{"formula": "AlCu2Au", "sg": "P4/mmm, no. 123", "xc": "EAM (force field)", "average volume per atom [Å³ per atom]": 14.5}
{"formula": "Al3AgNi2", "sg": "P3m1, no. 156", "xc": "mBEEF", "average volume per atom [Å³ per atom]": 13.7}
{"formula": "IrMo4Ti5", "sg": "P4/mmm, no. 123", "xc": "r2SCAN", "average volume per atom [Å³ per atom]": 15.5}
{"formula": "KSbF6", "sg": "Fm-3m", "case": "+1.5% uniaxial strain along [001]", "xc": "r2SCAN", "average volume per atom [Å³ per atom]": 23.2}
{"formula": "PbSiCSn", "sg": "Pmm2", "xc": "MACE-MPA-0 (machine-learned potential)", "average volume per atom [Å³ per atom]": 22.3}
{"formula": "C8H10ClN3O", "sg": "P-1, no. 2", "case": "at 0.5 GPa", "xc": "BEEF-vdW", "average volume per atom [Å³ per atom]": 10.7, "measured": "C8H10ClN3O (P-1) at ambient pressure: volume = 10.06 Å³/atom (150 K, diffraction)"}
{"formula": "CdCu2GeS2Te2", "sg": "Fmm2, no. 42", "case": "-0.75% uniaxial strain along [001]", "xc": "HSE06", "average volume per atom [Å³ per atom]": 24.2}
{"formula": "GaPd2Ti2Sb", "sg": "Fdd2, no. 43", "xc": "PBEsol", "remark": "doubtful: it relaxed to a cell whose proportions differ from the given one's by over 8%", "average volume per atom [Å³ per atom]": 18.2}